## calcium platinum lead oxide CaPtPb2O6 in Cmmm, at 7.5 gigapascals
mBEEF results
calculated band gap: 0.00 eV

## In3GaSe2S2 in Cm, at 6 gigapascals
r²SCAN+D3(BJ) results
calculated band gap: 0.66 eV

## Li-Ti-Rh-Pb compound LiTiRhPb in F-43m
HLE16 results
calculated band gap: 0.78 eV

## silver (Ag), under biaxial strain of -0.75% in the (110) plane
DFT-HSE06 results
calculated band gap: 0.00 eV
experiment: unstrained Ag (Fm-3m): band gap = 0 eV (a metal, no gap)

## CoTiO3 in R-3
DFT (LDA) results
calculated band gap: 0.00 eV
experiment: band gap = 2.2 eV

## aluminum nitride (AlN) in P42/mnm
DFT-HSE06 results
calculated band gap: 5.21 eV
experiment: AlN (2H wurtzite, P63mc): band gap = 6.3 eV (direct)

## Ti2Pt2GeSi in R3m, -2.25% [0001] uniaxial strain
GW (G0W0@r²SCAN) results
calculated band gap: 1.22 eV

## RbIO3 in Pmn21
evGW0@r²SCAN results
calculated band gap: 4.12 eV
experiment: RbIO3 (R3m): band gap = 4.0 eV (powder)